Computed values

Compound  Symmetry  System  Functional  Remark  Highest Γ-point phonon frequency [cm-1]  expt.
hexagonal Zn4InGaO7  P63/mmc, #194  +1.2% biaxial strain in the (0001) plane  GGA-PBEsol  without LO-TO splitting  613  -
ScSbSe  P4/nmm  -  HSE06 hybrid DFT  without LO-TO splitting  247  -
1T-platinum(IV) sulfide  -  +3% biaxial strain in the (10-10) plane, other dimensions held  rVV10  without LO-TO splitting  307  PtS2 (P-3m1): highest zone-centre phonon = 343 cm⁻¹ (film, Raman)
cubic MnCo3  Pm-3m, #221  -  GGA-PBEsol  without LO-TO splitting  286  -
trigonal ordered AlAs0.5Sb0.5  P3m1, #156  -  GGA-PBEsol  without LO-TO splitting  354  -
monoclinic aluminium tantalate (AlTaO4)  P2/c, #13  on the lattice of AlVO4  r2SCAN meta-GGA  without LO-TO splitting  983  -
cubic Re3Ga  Fm-3m, #225  on the lattice of Mn3Ga  GGA-PBEsol  without LO-TO splitting  311  -
cubic Cs2LiGaF6  Fm-3m, #225  -  r2SCAN meta-GGA  without LO-TO splitting  475  -